DFT results

BiNbSe4, sheet, +1.5% uniaxial strain in its plane, at right angles to a shortest lattice vector, other dimensions held by DFT (LDA) -> computed energy band gap 0.0 eV
tetragonal NbZrCrN$_{3}$ (I4mm) by SevenNet-0 (machine-learned potential) (remark: not the ground state) -> C44 53.39 GPa, ν$_{H}$ 0.341, isotropic aggregate V$_{P}$ 7.456 km/s, transverse sound velocity v$_{t}$ of the polycrystalline aggregate 3.659 km/s, Debye temperature (elastic) 554.7 K
orthorhombic NiCdBi$_{8}$ (C222) by PET-OMat-S (machine-learned potential) -> softest optical mode frequency at q = 0 (negative if unstable) 22.04 cm⁻¹
tetragonal germania (I4$_{1}$/amd) by DFT-PBE -> energy difference ΔE with respect to the P6222 phase -3.35 meV/atom
orthorhombic ordered Hf$_{0.75}$Zr$_{0.25}$O$_{2}$ (Pmm2) by revPBE (remark: doubtful) -> harmonic average of the effective mass of holes over crystal directions 1.193 m₀
HCdOCl (P63mc) by DFT-PBEsol -> relative permittivity ε$_{r}$ (electronic contribution, averaged over directions) 3.584, directionally averaged long-wavelength refractive index 1.893, signed birefringence (n$_{ε}$ − n$_{ω}$) -0.129
Na2AuInP2 (P-4m2) by DFT-PBE (remark: without LO-TO splitting) -> highest-frequency Γ mode without LO–TO splitting 268 cm⁻¹
tetragonal HSe (P4$_{1}$2$_{1}$2) by rev-vdW-DF2 -> bulk modulus 12 GPa
tetragonal SnZn$_{3}$Te$_{4}$ (P4/mmm) by DFT (LDA) -> DOS near E$_{F}$ (about ±0.2 eV) 0.306 states/eV per atom
NaNiO2 (P21/c), +3% biaxial strain in the (001) plane by DFT-PBEsol -> volume 10 Å3/atom [observed: unstrained NaNiO2 (C2/m): volume 9.98 Å³/atom (diffraction)]
orthorhombic ordered Sn$_{0.2}$Si$_{0.8}$C (Imm2), (001) plane strained biaxially by -0.5% by MACE-MPA-0 (machine-learned potential) -> strain-induced change in total energy 0.590 meV/atom, mean in-plane normal stress in the tension-positive convention -1.637 GPa
ideal beta-cristobalite silicon dioxide by DFT-PBE -> electron band mass 0.59 m₀ [observed: SiO2 (amorphous): electron mass 0.5 m_e (film, tunnelling effective mass, thermally grown thin oxide, Fowler-Nordheim tunnelling)]